gallium(II) sulfide (P-6m2), under biaxial strain of +1.5% in the (0001) plane
functional: DFT (LDA)
V/N: 21 Å^3/atom
experimental value: unstrained GaS (P63/mmc): volume 21.57 Å³/atom (diffraction)

Pt5PdGe2Si (Amm2), +3% uniaxial strain along [010]
functional: DFT (PBEsol)
V/N: 15 Å^3/atom

rhombohedral BTO
functional: DFT (PBE)
V/N: 13 Å^3/atom
experimental value: volume 12.85 Å³/atom (diffraction)

TaInS2 (P-6m2), uniaxially strained by +1.5% along [1-100]
functional: DFT (PBE)
V/N: 22 Å^3/atom

hexagonal tungsten mononitride (P-6m2)
functional: DFT (LDA)
V/N: 10 Å^3/atom
experimental value: volume 10.23 Å³/atom (diffraction)

Mg3Au (P63/mmc), under biaxial strain of +0.8% in the (0001) plane
functional: optB88-vdW
V/N: 21 Å^3/atom
experimental value: unstrained Mg3Au (P63/mmc): volume 19.72 Å³/atom (diffraction)

SnPb4Si (P3m1)
functional: optB88-vdW
V/N: 39 Å^3/atom

AlCu (R-3m)
functional: revPBE
V/N: 14 Å^3/atom
experimental value: AlCu (C2/m): volume 14.03 Å³/atom (diffraction)

TaWCo4 (P-6m2)
functional: PET-OMat-S (machine-learned potential)
V/N: 12 Å^3/atom

Sn3Ge5 (P3m1), at 1 gigapascals
functional: DFT (PBE)
V/N: 28 Å^3/atom

GeSiS4 (I-4), -1.5% uniaxial strain along [001]
functional: DFT (PBE)
V/N: 24 Å^3/atom

1T-tin(IV) selenide, uniaxially strained by +1.5% along [1-100]
functional: r2SCAN+rVV10
V/N: 27 Å^3/atom
experimental value: unstrained SnSe2 (P-3m1): volume 25.74 Å³/atom (diffraction)

InAl2N3 (P3m1)
functional: MACE-MPA-0 (machine-learned potential)
V/N: 12 Å^3/atom

PtGe3Se3Te (P4/mmm), -2% uniaxial strain along [110]
functional: DFT (r2SCAN)
V/N: 21 Å^3/atom

W2Mo2S5Se3 (Pm), -1.2% uniaxial strain along [100]
functional: PBE+D3(BJ)
V/N: 18 Å^3/atom

Tl4PbTe3 (I4/mcm)
functional: PET-OMAD-S (machine-learned potential)
V/N: 31 Å^3/atom
experimental value: volume 31.96 Å³/atom (diffraction)

NaLiB2O4 (I-4), at 4.5 GPa
functional: DFT (PBE)
V/N: 8 Å^3/atom

Fe3CoNi8 (Pmmm)
functional: MACE-MPA-0 (machine-learned potential)
V/N: 11 Å^3/atom

boron nitride (P-6m2), under biaxial strain of +3% in the (0001) plane
functional: vdW-DF
V/N: 10 Å^3/atom
experimental value: unstrained BN (F-43m): volume 5.91 Å³/atom (diffraction)

Fe2CoNi (P4/mmm), -0.5% uniaxial strain along [001]
functional: DFT (PBEsol)
V/N: 11 Å^3/atom

Na6BiSbO8 (P2), under biaxial strain of -3% in the (100) plane
functional: SevenNet-0 (machine-learned potential)
V/N: 13 Å^3/atom

MnCo3 (P-6m2)
functional: DFT (r2SCAN)
remark: doubtful
V/N: 12 Å^3/atom

LaSc2S4I (P4/mmm), -3% uniaxial strain along [100]
functional: DFT (PBEsol)
V/N: 30 Å^3/atom

Sr2Ca2Co3F14 (P-62m)
functional: PBE+U
V/N: 14 Å^3/atom